At the TPSS level, MoRu3Si2 (P4/mmm) shows a cell volume per atom of 13.1 Å3/atom. According to PET-MAD-S 1.6 (machine-learned potential), SrMg2AsBi (P3m1) has a cell volume per atom of 28.5 Å3/atom. At the DFT-PBEsol level, K2CdBr2Cl2 (C2/m) shows a cell volume per atom of 29.8 Å3/atom. According to PET-OMat-S (machine-learned potential), MgHg3SeTe3 (R3m) has a cell volume per atom of 34.8 Å3/atom. According to DFT-HSE06, PtCuAl (Ama2) has a cell volume per atom of 13.7 Å3/atom. According to DFT-PBEsol, Ta2Se5 (Cmmm) has a cell volume per atom of 27.5 Å3/atom. According to rev-vdW-DF2, Pb2Ca2IBr7 (Cm) has a cell volume per atom of 35.4 Å3/atom. At the vdW-DF-cx level, LaAu2ZnGa (I-4m2) (remark: doubtful: it relaxed to a cell whose proportions differ from the given one's by over 8%) shows a cell volume per atom of 20.6 Å3/atom. According to DFT-PBEsol, Au5Ge (P-1) has a cell volume per atom of 17.2 Å3/atom. At the DFT-PBEsol level, LaCr2Si2C (P4/mmm) (+0.5% [001] uniaxial strain) shows a cell volume per atom of 14.2 Å3/atom. At the DFT (LDA) level, Y2CuIn (Fm-3m) shows a cell volume per atom of 22.4 Å3/atom. According to r²SCAN+rVV10, Sc4Se4TeS (C2/m) has a cell volume per atom of 24.7 Å3/atom. At the HSEsol level, beta-molybdenum digermanide (+1.6% [001] uniaxial strain) shows a cell volume per atom of 14.7 Å3/atom. Measurements on unstrained MoGe2 (Pnma) find a volume of 15.65 Å³/atom (diffraction). According to HSEsol, γ′-NbCo3 has a cell volume per atom of 11.2 Å3/atom. At the HSEsol level, Ta4CuNi2 (Cmmm) shows a cell volume per atom of 14.4 Å3/atom. According to PET-OMat-S (machine-learned potential), ZrCoNiGa (Imm2) has a cell volume per atom of 14.1 Å3/atom. According to MACE-MPA-0 (machine-learned potential), Sc2Cu3In2 (R-3m) has a cell volume per atom of 18.5 Å3/atom. According to DFT-PBEsol, ZrRu2Si (Fm-3m) has a cell volume per atom of 14.5 Å3/atom. At the DFT-PBEsol level, AlBiO3 (C2/m) (ε_biax = -1% in the (001) plane) shows a cell volume per atom of 12.0 Å3/atom. According to PET-MAD-S 1.6 (machine-learned potential), Ga6BAs7 (R3m) has a cell volume per atom of 21.4 Å3/atom. At the DFT-r2SCAN level, Ge3Si2C (P3m1) (ε_biax = +2.4% in the (11-20) plane) shows a cell volume per atom of 18.8 Å3/atom. According to PET-OMat-S (machine-learned potential), In2PbCl6 (R3) has a cell volume per atom of 32.3 Å3/atom. According to mBEEF, HfTaNbIr (F-43m) has a cell volume per atom of 16.7 Å3/atom. At the rev-vdW-DF2 level, Pb3Sn3S2Se4 (P-3m1) (+0.75% [1-100] uniaxial strain) shows a cell volume per atom of 28.4 Å3/atom.